First-principles data

PBE gives rhombohedral Ga2CS (R3m) (-1% uniaxial strain along [0001]) (remark: doubtful) an orientationally averaged electronic relative permittivity ε_r,∞ of 8.273 and a directionally averaged long-wavelength refractive index of 2.876.

PBE gives cubic AgBr (F-43m) (+1% biaxial strain in the (001) plane) (remark: doubtful) an orientationally averaged electronic relative permittivity ε_r,∞ of 4.408 and a directionally averaged long-wavelength refractive index of 2.099. Experiment gives unstrained AgBr (Fm-3m) an electronic permittivity of 4.6 (from n squared). Experiment gives unstrained AgBr (bromargyrite (halite type), Fm-3m) a refractive index of 2.253 (at 589 nm).

PBEsol gives hexagonal CsCaBr3 (P6_3/mmc) an orientationally averaged electronic relative permittivity ε_r,∞ of 3.054, a directionally averaged long-wavelength refractive index of 1.748 and a birefringence (n_e − n_o) of 0.016.

PBE+D3(BJ) predicts that tetragonal BaSnF4 (+3% uniaxial strain along [110]) has an orientationally averaged electronic relative permittivity ε_r,∞ of 3.157 and a directionally averaged long-wavelength refractive index of 1.777.

PBEsol predicts that tetragonal HfO2 (P4_2/nmc) has an orientationally averaged electronic relative permittivity ε_r,∞ of 4.988. In the lab, HfO2 (phase not stated) shows an electronic permittivity of 4 (refractive index squared).

PBEsol predicts that CsCl-type CsI (Pm-3m) has an orientationally averaged electronic relative permittivity ε_r,∞ of 3.503, a directionally averaged long-wavelength refractive index of 1.872 and a birefringence (n_e − n_o) of 0.000. As measured, it has an electronic permittivity of 3.09 (298 K) and a refractive index of 1.84 (298 K, Na-activated).

PBE gives ZnTe (P63mc) (remark: doubtful) an orientationally averaged electronic relative permittivity ε_r,∞ of 8.926 and a directionally averaged long-wavelength refractive index of 2.988. Experiment gives ZnTe (F-43m) an electronic permittivity of 7.28 (300 K) and a refractive index of 2.719 (at 2000 nm, 293 K, recommended fit to published measurements).

LDA predicts that Al2AsP (P-4m2) (-3% uniaxial strain along [001]) (remark: doubtful) has an orientationally averaged electronic relative permittivity ε_r,∞ of 8.943.

PBEsol gives trigonal Ga2AlAs3 (P3m1) (remark: doubtful) an orientationally averaged electronic relative permittivity ε_r,∞ of 13.27.

r²SCAN gives zinc-blende GaP (F-43m) an orientationally averaged electronic relative permittivity ε_r,∞ of 9.364, a directionally averaged long-wavelength refractive index of 3.060 and a birefringence (n_e − n_o) of 0.000. Measurements on GaP (F-43m) find an electronic permittivity of 9.08 and a refractive index of 3.3 (at 650 nm).

PBE+D3(BJ) predicts that LaOBiSe2 (P4/nmm) (remark: doubtful) has an orientationally averaged electronic relative permittivity ε_r,∞ of 17.64 and a directionally averaged long-wavelength refractive index of 4.200.

PBEsol gives orthorhombic PbTiO3 (Amm2) (on the lattice of BaTiO3) an orientationally averaged electronic relative permittivity ε_r,∞ of 7.333, a directionally averaged long-wavelength refractive index of 2.708 and a frequency of the lowest Γ-point optical mode (negative values denote imaginary frequencies) of -35.05 1/cm. Experiment gives unstrained PbTiO3 (P4mm) an electronic permittivity of 7 (300 K). Experiment gives unstrained PbTiO3 (tetragonal, P4mm) a refractive index of 2.75 (at 589 nm).

PBE predicts that MgO (Fm-3m) has an orientationally averaged electronic relative permittivity ε_r,∞ of 3.238, a directionally averaged long-wavelength refractive index of 1.800 and a birefringence (n_e − n_o) of 0.000. In experiments on it, the electronic permittivity is 2.95 (rocksalt, single crystal, 295 K, infrared reflectance) and the refractive index is 1.66 (at 4300 nm, 298 K).

LDA gives rhombohedral BaTiO3 an orientationally averaged electronic relative permittivity ε_r,∞ of 5.579, a directionally averaged long-wavelength refractive index of 2.362 and a birefringence (n_e − n_o) of -0.143. When BaTiO3 (P4mm) is measured, the electronic permittivity is 5.76 (approximate, square of visible refractive index 2.4), the refractive index is 2.365 (at 546 nm) and the size of the birefringence is 0.064 (single crystal, at 600 nm).

PBEsol gives rock-salt NaCl (Fm-3m) an orientationally averaged electronic relative permittivity ε_r,∞ of 2.569, a directionally averaged long-wavelength refractive index of 1.603 and a birefringence (n_e − n_o) of 0.000. Measurements on it find an electronic permittivity of 2.25 (NaCl structure, square of refractive index) and a refractive index of 1.53 (visible light).

PBE predicts that cubic CdS (F-43m) (remark: doubtful) has an orientationally averaged electronic relative permittivity ε_r,∞ of 6.338 and a directionally averaged long-wavelength refractive index of 2.518. As measured, it has an electronic permittivity of 5.27 (zincblende) and a refractive index of 2.5 (hawleyite, at 589 nm).

PBE+D3(BJ) gives triclinic SbI3Cl8 (P-1) (-0.5% uniaxial strain along [100]) (remark: doubtful) an orientationally averaged electronic relative permittivity ε_r,∞ of 4.569 and a directionally averaged long-wavelength refractive index of 2.138.

LDA predicts that trigonal MgBe2N2 (P-3m1) has an orientationally averaged electronic relative permittivity ε_r,∞ of 4.657, a directionally averaged long-wavelength refractive index of 2.158 and a birefringence (n_e − n_o) of 0.076.

PBEsol predicts that cubic BaSrFeH6 (F-43m) (remark: doubtful) has an orientationally averaged electronic relative permittivity ε_r,∞ of 4.816.

PBEsol gives ZnMgFeH6 (F-43m) an orientationally averaged electronic relative permittivity ε_r,∞ of 6.960, a directionally averaged long-wavelength refractive index of 2.638 and a birefringence (n_e − n_o) of 0.000.

r2SCAN+D4 predicts that rhombohedral Cd2SSe (R3m) (remark: doubtful) has an orientationally averaged electronic relative permittivity ε_r,∞ of 5.957 and a directionally averaged long-wavelength refractive index of 2.441. Experimentally, Cd2SSe (alloy, P63mc) has a refractive index of 2.35 (film, transmission).

PBEsol predicts that tetragonal Ti2Pt2GeSi (P-4m2) (+1.5% biaxial strain in the (001) plane, other dimensions held) (remark: doubtful) has an orientationally averaged electronic relative permittivity ε_r,∞ of 19.04 and a directionally averaged long-wavelength refractive index of 4.363.

PBE+D3(BJ) predicts that tetragonal LiSb2NbO6 (P4mm) (remark: doubtful) has an orientationally averaged electronic relative permittivity ε_r,∞ of 6.410 and a directionally averaged long-wavelength refractive index of 2.532.

AM05 gives tetragonal Hf2SnSiO8 (I-4m2) (+4.5% biaxial strain in the (100) plane) an orientationally averaged electronic relative permittivity ε_r,∞ of 4.344 and a directionally averaged long-wavelength refractive index of 2.084.

PBEsol gives tetragonal InGa3Al2P6 (P-4m2) (-3% biaxial strain in the (110) plane, other dimensions held) (remark: doubtful) an orientationally averaged electronic relative permittivity ε_r,∞ of 9.748 and a directionally averaged long-wavelength refractive index of 3.122.

PBEsol predicts that tetragonal MgTe3 (P-42_1m) (remark: doubtful) has an orientationally averaged electronic relative permittivity ε_r,∞ of 19.91 and a directionally averaged long-wavelength refractive index of 4.462.

PBE predicts that c-BN has an orientationally averaged electronic relative permittivity ε_r,∞ of 4.614, a directionally averaged long-wavelength refractive index of 2.148 and a birefringence (n_e − n_o) of 0.000. When BN (F-43m) is measured, the electronic permittivity is 4.5 and the refractive index is 2.1 (300 K, infrared). When BN (hexagonal layered (hBN), P63/mmc) is measured, the size of the birefringence is 0.9 (single crystal, at 250 nm, optically negative, imaging spectroscopic ellipsometry).

PBE gives 2H delafossite CuGaO2 (+2% biaxial strain in the (0001) plane, other dimensions held) (remark: doubtful) an orientationally averaged electronic relative permittivity ε_r,∞ of 5.763 and a directionally averaged long-wavelength refractive index of 2.401.

LDA predicts that AlN has an orientationally averaged electronic relative permittivity ε_r,∞ of 4.530. When AlN (P63mc) is measured, the electronic permittivity is 4.6.

PBE gives KNbO3 (P4mm) an orientationally averaged electronic relative permittivity ε_r,∞ of 5.699. Experimentally, KNbO3 (Amm2) has an electronic permittivity of 4.69.

PW91 gives rhombohedral ScAlN2 (R3m) an orientationally averaged electronic relative permittivity ε_r,∞ of 5.917, a directionally averaged long-wavelength refractive index of 2.432 and a birefringence (n_e − n_o) of -0.060.

PBE+D2 predicts that monoclinic SiO2 (Cc) has an orientationally averaged electronic relative permittivity ε_r,∞ of 2.190. In experiments on SiO2 (amorphous), the electronic permittivity is 2.13.